| crystal | space group | case | functional | remark | result | measured |
|---|---|---|---|---|---|---|
| rock-salt KBr | Fm-3m | at 2 GPa | r²SCAN | - | a-axis length 6.397 Å; mass per unit volume 3.020 g/cc; average nearest-neighbor distance 3.198 Å; minimum first-shell distance around Br 3.198 Å; d_max from Br to its first coordination shell 3.198 Å; relative volume change -9.293 % | KBr (Fm-3m) at ambient pressure: a = 6.59 Å (298 K); KBr (cubic, Fm-3m) at ambient pressure: density = 2.75 g/cm³ (specific gravity) |
| fluorite-type tin dioxide | - | - | LDA | - | computed direct gap E_g,dir 1.817 eV | SnO2 (rutile, P42/mnm): band gap = 3.7 eV |
| AuPd | No. 166 | uniaxial [1-100] strain of +2.4% | r²SCAN | doubtful: the average over energy may be far from the value at the Fermi level itself, and can even change the other way | near-Fermi-level density of states (DOS, window half-width ≈ 0.2 eV) 0.594 states/eV per atom | - |
| Ca2Rh3Co2B4 | Fmmm | - | PBE | - | a-axis length 5.320 Å; lattice constant b 9.781 Å; c lattice constant 10.86 Å | - |
| CdMg3S4 | No. 215 | - | HSE06@PBE | - | computed band-gap energy 3.59 eV | - |
| SnSiS4 | No. 10 | - | PET-OMAD-S+D3(BJ) (machine-learned potential) | without LO-TO splitting | ω_max(Γ) 477 cm-1 | - |
| FeNi | No. 166 | (0001) plane strained biaxially by +1% | PBEsol | - | average volume per atom 10.9 Å^3/atom | unstrained FeNi (P4/mmm): volume = 11.49 Å³/atom (diffraction) |
| titanium orthosilicate | No. 109 | (100) plane strained biaxially by -1.5% | PBE | - | electron band mass 1.90 m0 | - |
| tantalum pentoxide | No. 12 | - | PBEsol | - | average volume per atom 13.8 Å^3/atom | Ta2O5 (Pmmm): volume = 12.73 Å³/atom (diffraction) |
| BiInSb2Te6 | R3m | - | rev-vdW-DF2 | - | formation energy from the elements -0.18 eV/atom | - |
| Pb4SnS4Se | R3m | - | SevenNet-l3i5 (machine-learned potential) | without LO-TO splitting | ω_max(Γ) 237 cm-1 | - |
| rocksalt lead telluride | - | - | GW (G0W0@PBE) | - | computed band-gap energy 0.96 eV | band gap = 0.3 eV (approximate) |
| Sc4YN5 | No. 87 | (110) plane strained biaxially by +2% | LDA | - | computed band-gap energy 0.00 eV | - |
| CdSn2O3 | No. 35 | - | optB86b-vdW | - | near-Fermi-level density of states (DOS, window half-width ≈ 0.4 eV) 0.084 states/eV per atom | - |
| InPS4 | No. 82 | - | r²SCAN | - | a-axis length 5.742 Å; c lattice constant 9.046 Å; mass per unit volume 3.051 g/cc; average nearest-neighbor distance 2.120 Å | a = 5.6 Å (tetragonal), density = 3.177 g/cm³ (tetragonal, calculated from X-ray cell) |
| SnSi5C6 | No. 156 | uniaxial [11-20] strain of +1.5% | LDA | - | average volume per atom 11.2 Å^3/atom | - |